Calculated properties

crystal & space group & system & theory & cell volume per atom [Å³ per atom] & experiment \\
\hline
orthorhombic TiAl$_2$ & Cmmm, no. 65 & -2% biaxial strain parallel to (100) & PET-MAD-S 1.6 (machine-learned potential) & 15.3 & unstrained TiAl2 (Cmmm): volume = 16.09 Å³/atom (diffraction) \\
Pb2SSeSnTe & C2 & - & r2SCAN & 29.9 & - \\
orthorhombic NbMo$_2$Ir & Ama2, no. 40 & - & MS-PBEl & 15.7 & - \\
triclinic AlBrI$_2$ & P$\bar{1}$, no. 2 & - & BEEF-vdW & 46.1 & - \\
BaSnN2 & P4/nmm & - & r2SCAN & 17.9 & - \\
rhombohedral Na$_2$Li$_2$CaP$_2$ & R$\bar{3}$m, no. 166 & [1$\bar{1}$00] axis strained uniaxially by -1.6% & r2SCAN & 19.3 & - \\
BaSr3Ti4O12 & P4/mmm & - & MACE-MPA-0 (machine-learned potential) & 12.5 & - \\
rhombohedral ordered In$_{0.5}$Al$_{0.5}$Sb & R3m, no. 160 & [11$\bar{2}$0] axis strained uniaxially by +0.8% & HSE06 & 32.3 & - \\
hexagonal Na$_6$AgAuO$_2$ & P$\bar{6}$m2, no. 187 & - & r²SCAN50 & 23.7 & - \\
monoclinic ordered P$_2$Se$_{0.5}$Te$_{2.5}$ & C2/m, no. 12 & - & PBEsol & 24.2 & - \\
tetragonal CdAs$_2$ & I4$_1$22, no. 98 & - & PBEsol & 24.7 & - \\
rhombohedral Ba$_6$MgZnO$_8$ & R32, no. 155 & - & PBEsol & 18.2 & - \\
TlInH2S2 & P-1 & - & rVV10 & 23.5 & - \\
cubic Y$_3$GaO & Pm$\bar{3}$m, no. 221 & - & HSE06 & 20.6 & - \\
γ′-Ni$_3$Al & - & -0.8% biaxial strain parallel to (001) & r2SCAN & 10.9 & - \\
rhombohedral Ba$_2$LaTaO$_6$ & R$\bar{3}$, no. 148 & [1$\bar{1}$00] axis strained uniaxially by +2.4% & r²SCAN-L & 16.3 & - \\